First-principles data

In the lab, unstrained PbTe (Fm-3m) shows a volume of 33.36 Å³/atom (120 K, diffraction).
Q: What does HSE06 give for PbTe (P63/mmc) (-1.6% uniaxial strain along [11-20])?
A: The volume is 35 Å3/atom.

Experiment gives CoCa2O3 (Cm) a volume of 19.71 Å³/atom (diffraction).
Q: What does CHGNet 0.3.0 (machine-learned potential) give for CoCa2O3 (No. 71)?
A: The volume is 13 Å3/atom.

Task: estimate the TM result for Al2Ga2In3As7 (No. 119) (remark: doubtful: the cell isn't fully relaxed).
Answer: volume 25 Å3/atom

Q: What does HSE06 give for PbSn3Ca2Te6 (No. 5)?
A: The volume is 33 Å3/atom.

Task: estimate the LDA result for AlCuPdBa (No. 160).
Answer: volume 22 Å3/atom

Task: estimate the HISS result for Cd2SeS (P3m1).
Answer: volume 27 Å3/atom

Experiment gives unstrained SiC (27-layer polytype, R3m) a volume of 10.34 Å³/atom (diffraction).
Task: estimate the GFN1-xTB (tight binding) result for 27R-SiC (+1.6% biaxial strain in the (0001) plane).
Answer: volume 12 Å3/atom

Task: estimate the PBEsol result for GaAl4P2As3 (I-4m2) (-1.5% uniaxial strain along [110]).
Answer: volume 22 Å3/atom

Task: estimate the r²SCAN+SOC result for Bi2In2S5O (P1) (-0.75% biaxial strain in the (010) plane).
Answer: volume 23 Å3/atom

Task: estimate the PBEsol result for Cs5AuO2Se (P4/mmm).
Answer: volume 36 Å3/atom

Task: estimate the MACE-MPA-0 (machine-learned potential) result for Mg2CaBN3 (P63/mmc) (-1.5% biaxial strain in the (0001) plane).
Answer: volume 14 Å3/atom

Q: What does PBEsol give for Al3CoMn2 (No. 123)?
A: The volume is 12 Å3/atom.

Task: estimate the r²SCAN result for In2AlGaNAs3 (No. 25).
Answer: volume 22 Å3/atom

Task: estimate the r²SCAN result for Ba2Se3S (P1).
Answer: volume 33 Å3/atom

As measured, TiC (Fm-3m) has a volume of 10.13 Å³/atom (diffraction).
Q: What does HSE03 give for cubic TiC?
A: The volume is 10 Å3/atom.

Task: estimate the HSE06 result for HfRu2B2 (I4/mmm) (at 12 GPa).
Answer: volume 11 Å3/atom

Q: What does MS1 give for Rb3AuCl2 (I4/mmm)?
A: The volume is 40 Å3/atom.

Task: estimate the r²SCAN result for PtNb2 (No. 129).
Answer: volume 17 Å3/atom

Q: What does HSE12 give for Ga2PSb (No. 122)?
A: The volume is 24 Å3/atom.

Q: What does BEEF-vdW give for PbLu2I2 (No. 166) (-0.75% biaxial strain in the (0001) plane)?
A: The volume is 37 Å3/atom.

Q: What does MS2 give for TaGaO4 (No. 65) (+2% uniaxial strain along [010])?
A: The volume is 11 Å3/atom.

Task: estimate the r²SCAN+rVV10 result for Au2Ni4MnMgN2 (No. 139) (-1% biaxial strain in the (100) plane) (remark: not the ground state).
Answer: volume 11 Å3/atom

Task: estimate the r²SCAN+rVV10 result for CoBaF6 (No. 166).
Answer: volume 14 Å3/atom

Q: What does OFR2 give for Al3MoZr4 (No. 139)?
A: The volume is 19 Å3/atom.

Q: What does r²SCAN+rVV10 give for InPt2Y2 (No. 71)?
A: The volume is 22 Å3/atom.

Task: estimate the r²SCAN+rVV10 result for AuFe4Ti (No. 216) (remark: doubtful).
Answer: volume 13 Å3/atom

Task: estimate the PBEsol result for W2Cr3Mo (Amm2).
Answer: volume 13 Å3/atom

Task: estimate the r²SCAN+rVV10 result for La4Si3GeO14 (No. 6).
Answer: volume 15 Å3/atom

Q: What does OFR2 give for GaNi2Co (No. 123) (-3% uniaxial strain along [001])?
A: The volume is 11 Å3/atom.

Q: What does BEEF-vdW give for Sc2NiMg (No. 123)?
A: The volume is 19 Å3/atom.

Task: estimate the r²SCAN result for TaMoN2 (Pmn21).
Answer: volume 12 Å3/atom

Task: estimate the SevenNet-l3i5 (machine-learned potential) result for AlHf2 (No. 194).
Answer: volume 20 Å3/atom